First-principles data

LDA predicts that a free-standing 2D crystal of MoSeTe in P63mc (1 layer) (remark: doubtful) has an electron affinity of 3.60 eV. PBEsol predicts that the (11-20) surface of CaZn2AsSb in P3m1 (6.4 Å film) has an electron affinity of 3.55 eV. PBEsol gives a (11-20) slab of ordered AlP0.4As0.6 in R3m (5.9 Å film) an electron affinity of 5.19 eV. LDA predicts that a (11-20) slab of HgGaAlO4 in R3m (4.7 Å film) has an electron affinity of 5.15 eV. PBE predicts that a (0 1 0) slab of Si4C3Ge in Cm (6.4 Å film) has an electron affinity of 4.22 eV. r2SCAN+rVV10 predicts that the (110) surface of chalcopyrite MgSiAs2 in I-42d (10.5 Å film) has an electron affinity of 4.27 eV. LDA predicts that a free-standing 2D crystal of PbSnO2 in P4/nmm (1 layer) (remark: doubtful) has an electron affinity of 1.90 eV. PBE predicts that the (110) surface of NaLaO2 in I41/amd (10.2 Å film) has an electron affinity of 1.66 eV. LDA predicts that a neutral tellurium antisite on the selenium site (TeSe) (next to 3 Bi and 3 Sb) in a sheet of Bi2Sb2Se3Te3 (20-atom cell) (remark: doubtful) has an electron affinity of 5.21 eV. vdW-DF-C09 predicts that a (11-20) slab of InBPAs in P3m1 (3.7 Å film) has an electron affinity of 4.29 eV. PBEsol predicts that a sheet of ScFeCl6 in R3 (1 layer) has an electron affinity of 6.62 eV. HSE06@PBE predicts that the (001) surface of ZnSn2O5 in Cmcm (15.6 Å film) has an electron affinity of 5.71 eV. r2SCAN gives a (11-20) slab of In2Ga2PAs3 in R3m (6.1 Å film) an electron affinity of 4.71 eV. RPBE predicts that a free-standing 2D crystal of YOCl has an electron affinity of 1.94 eV. PBE predicts that a (1 1 0) slab of 3C-SiC (7.7 Å film, hydrogen-capped) has an electron affinity of 2.84 eV. WC gives a (11-20) slab of LiNbO3-type LiTaO3 (5.1 Å film) an electron affinity of 2.37 eV. LDA predicts that a (1 0 0) slab of Ga5NP3As in Imm2 (3.8 Å film) has an electron affinity of 4.68 eV. LDA gives a free-standing 2D crystal of Zn2PCl an electron affinity of 4.34 eV. LDA predicts that a (1 0 0) slab of SnPb2S3 in Immm (8.3 Å film) has an electron affinity of 3.77 eV. TPSS predicts that a (10-10) slab of wurtzite BP in P63mc (8.3 Å film) has an electron affinity of 4.37 eV. r2SCAN predicts that the (10-10) surface of Li2HCl in R-3m (5.8 Å film) has an electron affinity of 1.31 eV. HSE06 gives the (11-20) surface of GaAlPSb in P3m1 (8.2 Å film) an electron affinity of 3.60 eV. PBEsol predicts that a (10-10) slab of ordered Sn0.25Ge0.75 in P-3m1 (14.4 Å film, hydrogen-capped) has an electron affinity of 4.07 eV. PBE gives a (11-20) slab of ordered HgS0.5Te0.5 in R3m (4.4 Å film) an electron affinity of 3.94 eV. PBEsol predicts that the (100) surface of tetragonal BaPbO3 in I4/mcm (9.0 Å film) has an electron affinity of 5.55 eV. As measured, GeS (Pnma) has an electron affinity of 4.11 eV (photoemission ionisation energy minus band gap). LDA gives a sheet of orthorhombic GeS in Pnma (3 layers) an electron affinity of 3.82 eV. Experimentally, the (110) surface of ZnSe (F-43m) has an electron affinity of 4.12 eV ((110) face, photoemission ionisation energy minus band gap). AM05 gives a (1 1 0) slab of zinc-blende ZnSe in F-43m (10.1 Å film) an electron affinity of 3.83 eV. rev-vdW-DF2 predicts that a sheet of SnPtS2Se2 in Pm (1 layer) (remark: doubtful) has an electron affinity of 5.19 eV. PBEsol predicts that a free-standing 2D crystal of 3R-WS2 (2 layers) (remark: doubtful) has an electron affinity of 3.72 eV. PBE+D3 predicts that a (1 0 0) slab of Ga2AlP3 in I-4m2 (3.9 Å film) has an electron affinity of 3.71 eV. PBEsol predicts that a (0 1 0) slab of In2Ga2As3Sb in Cm (6.3 Å film) has an electron affinity of 4.69 eV. LDA predicts that a (1 1 0) slab of pyrite-type ZnSe2 (9.0 Å film) has an electron affinity of 4.69 eV.